DFT results

DFT (r2SCAN) predicts that monoclinic CsNaH4N2 in Pm has a theoretical band gap of 1.96 eV.
DFT (LDA) gives tetragonal Na2CdGeSe4 in I-4 a theoretical band gap of 1.37 eV.
hybrid DFT (HSE06) predicts that Sn7S5SeTe in R3m (on the lattice of Pb7S5SeTe) has a theoretical band gap of 0.52 eV.
PBEsol+SOC predicts that TaAs in I41md has a theoretical band gap of 0.00 eV.
rSCAN gives cubic AgCuSb in F-43m a theoretical band gap of 0.00 eV.
HSEsol+SOC predicts that rhombohedral VNb4 in R-3m (with the lattice vectors of VMo4) has a theoretical band gap of 0.00 eV.
Experiment gives HfO2 (phase not stated) at ambient pressure a band gap of 5.5 eV (approximate). DFT (LDA) predicts that HfO2 in P42/nmc (at 2.5 GPa) has a theoretical band gap of 4.51 eV.
hybrid DFT (HSE06) gives AlBN2 in Pm (+1.2% biaxial strain in the (100) plane) a theoretical band gap of 2.63 eV.
Experiment gives SiO2 (amorphous, fused silica) a band gap of 8.9 eV. N12 gives β-cristobalite SiO2 in I-42d a theoretical band gap of 6.27 eV.
HSE12s+SOC gives tetragonal TaNb3Se2 in P4mm ((001) in-plane biaxial strain of +1.5%) a theoretical band gap of 0.00 eV.
evGW@r2SCAN gives tetragonal PbMoSe4 in I41/a a theoretical band gap of 0.88 eV.
DFT (LDA) gives ZrMo2O8 in C2/m (+3.38% shear strain between [100] and [010]) a theoretical band gap of 2.88 eV.
evGW@r2SCAN gives InGa3P3As in R3m (-1.5% biaxial strain in the (0001) plane, other dimensions held) a theoretical band gap of 1.47 eV.
RS-DDH gives monoclinic GeAlGaO4 in Cc a theoretical band gap of 6.19 eV.
In experiments on YFe2Ge2 (I4/mmm), the band gap is 0 eV (ThCr2Si2 type, a metal, no gap). PBEsol+DMFT gives tetragonal YFe2Ge2 in I4/mmm a theoretical band gap of 0.00 eV.
As measured, Nb3Rh (Pm-3n) has a band gap of 0 eV (a metal, no gap). MS1 gives cubic Nb3Rh in Pm-3n a theoretical band gap of 0.00 eV.
GW (G0W0 from r2SCAN) predicts that rhombohedral Sn2GeSi in R3m ((0001) in-plane biaxial strain of -3%) (remark: doubtful) has a theoretical band gap of 0.53 eV.
hybrid DFT (HSE06) predicts that ZrTiAl6 in P4/mmm has a theoretical band gap of 0.00 eV.
hybrid DFT (HSE06) gives trigonal Sc2Au3Zn in P-3m1 a theoretical band gap of 0.00 eV.
DFT-PBEsol gives trigonal Zr5VN6 in P-3m1 (remark: not the ground state; doubtful) a theoretical band gap of 0.00 eV.
WC predicts that In2Al2PBi3 in P3m1 has a theoretical band gap of 0.00 eV.
hybrid DFT (HSE06) gives orthorhombic Fe3Ni3Zn2C2 in Fmmm a theoretical band gap of 0.00 eV.
DFT (LDA) gives Sr4SbAs in Cmcm a theoretical band gap of 0.00 eV.
TASK gives orthorhombic InGa3SbAs3 in Amm2 (at p = 2 GPa) a theoretical band gap of 1.01 eV.